DFT results

1T-TaS2, 2D sheet, 3-layer by DFT-PBE -> work function φ 5.13 eV; vs measured: TaS2 (P-3m1): work function = 5.2 eV
ordered Sn0.5Ge0.5 [#69] by DFT-PBE -> volume 24.0 A^3/atom
ordered Sn0.375Si0.125Ge0.5 [#156] by DFT (LDA) -> N(E) within ~0.4 eV of E_F 0.170 states/eV per atom
Co1 Ni1 Pt6 Si8 [#8] by DFT-PBEsol -> N(E) within ~0.4 eV of E_F 0.255 states/eV per atom, ΔH_mix relative to Pt3NiSi4 (Cmc21) and Pt3CoSi4 (Cmc21) -0.237 meV atom⁻¹
Ga1 Ru3(0001) slab [#194], film thickness 6.5 Å by MACE-MPA-0 (machine-learned potential) -> surface formation energy 2.02 J/m²
ordered Ga0.5Al0.5Sb(010) slab [#8], film thickness 8.4 Å by DFT-PBE -> work function φ 4.48 eV
Ag1 O1(101) slab [#131], film thickness 11.1 Å by DFT-PBE (remark: doubtful: it includes the strain energy of another functional's geometry) -> surface formation energy 0.55 J/m²
Hf1 S1 Se1 [#156], 2D sheet, 2-layer by HSE06@PBE -> calculated minimum direct energy gap 2.547 eV
Fe3Sn [Fm-3m] by MACE-MPA-0 (machine-learned potential) -> volume 13.7 A^3/atom; vs measured: Fe3Sn (P63/mmc): volume = 13.98 Å³/atom (diffraction)
ordered Ga0.2Al0.8 [#2], neutral gallium vacancy (V_{Ga}), 35-atom host supercell, Al-rich regime by DFT-PBEsol -> energy of formation 0.64 eV
L12 PtAu3 by DFT-r2SCAN -> volume 16.9 A^3/atom
Heusler LiIrGa2(110) slab, film thickness 10.6 Å by DFT (LDA) -> N(E) within ~0.2 eV of E_F 0.407 states/eV per atom
YSi2 [P6/mmm], (11-20) surface, 10.2 Å film by DFT-PBE -> N(E) within ~0.2 eV of E_F 0.377 states/eV per atom
CuAuSn [I4/mmm], (100) surface, 8.1 Å film by DFT-r2SCAN (remark: doubtful: it includes the strain energy of another functional's geometry) -> surface formation energy 0.84 J/m²
SnSi2Ge3 [I-4m2], In substituting for Sn, 1 in 5 by DFT-PBEsol (remark: doubtful: it includes the strain energy of another functional's geometry) -> energy of substitution 0.46 eV
Pt1 Se4 Sn1, neutral tin vacancy (V_{Sn}) in a sheet, biaxial strain ε_∥ = -2%, cell size 36 atoms by DFT (LDA) -> work function φ 5.27 eV